compound & space group & system & method & remark & result & experiment \\
\hline
VMo3Se4Te4 & Pm & -3% uniaxial strain along [010] & OFR2 & - & density of electronic states g(E) within roughly 0.4 eV on either side of the Fermi level 0.403 states/eV per atom & - \\
IrCsF6 & R-3m & - & SevenNet-0 (machine-learned potential) & - & mean atomic volume 19.5 Å^3/atom & - \\
silicon(IV) selenide (SiSe2) & P-3m1 & - & HSE06+D3(BJ) & - & mean atomic volume 20.1 Å^3/atom & SiSe2 (Ibam): volume 28.28 Å³/atom (diffraction) \\
NaIBr2 & R-3m & - & PBEsol+D3 & doubtful: it relaxed to a cell whose proportions differ from the given one's by over 8% & hole effective mass (harmonic mean over directions) 1.154 m₀ & - \\
RuScCs2O6 & Fm-3m & - & MACE-MPA-0 (machine-learned potential) & - & polycrystalline longitudinal sound velocity 5.682 km s⁻¹; vt (polycrystal) 3.074 km s⁻¹; Debye temperature ΘD from the average sound velocity 419.9 K & - \\
lead diselenide (PbSe2) & Fm-3m & - & PBEsol & - & mean atomic volume 28.3 Å^3/atom & - \\
TaTiO4 & P2/c & - & HSE06 & - & maximum site-projected spin moment 0.870 μ_B & - \\
Sr3Cu2Fe2O5S2 & I4/mmm & -2% biaxial strain in the (001) plane & PBEsol & - & density of electronic states g(E) within roughly 0.4 eV on either side of the Fermi level 0.341 states/eV per atom; spin polarization around the Fermi energy -32.41 %; maximum site-projected spin moment 2.930 μ_B; strain energy Es 7.758 meV/atom; direction-averaged in-plane stress σip (positive for tension) -4.708 GPa & - \\
Ga2Ni2LaMg & P-3m1 & +1.6% biaxial strain in the (0001) plane & HSE06 & - & density of electronic states g(E) within roughly 0.2 eV on either side of the Fermi level 0.430 states/eV per atom & - \\
Co6RhRu3 & P3m1 & +1.5% uniaxial strain along [1-100] & PBEsol & doubtful & magnetization M 0.76 μB per atom & - \\
AlTi3Cu3Co & C222 & - & PBEsol & - & magnetization M 0.18 μB per atom & - \\
Cd3AuCa & I4mm & - & vdW-DF3-opt2 & - & formation energy -0.36 eV/atom & - \\
SnCrSrBaO6 & F-43m & +3% biaxial strain in the (001) plane & HSE03 & - & magnetization M 0.20 μB per atom & - \\
Ti3Ni & Pm-3n & - & OFR2 & - & formation energy -0.19 eV/atom & - \\
Mn2FeGa & P4/mmm & - & MS-B86bl & - & magnetization M 1.74 μB per atom & Mn2FeGa (tetragonal Heusler (D0_22-type), I4/mmm): saturation moment per atom 0.1775 μB (5 K, magnetometry) \\
C8H9NSe & P-1 & - & rVV10 & - & formation energy -0.08 eV/atom & - \\